In the lab, Zr3Ag (P4/mmm) shows a volume of 20.78 Å³/atom (diffraction). When Zr3Ag (Pm-3m) is calculated with r2SCAN meta-GGA, the atomic volume is 21.3 A^3/atom.
Experimentally, CsAs3O8 (C2/c) has a volume of 14.53 Å³/atom (293 K, diffraction). When CsAs3O8 (C2/c) is calculated with HSE06 hybrid DFT, the atomic volume is 14.8 A^3/atom.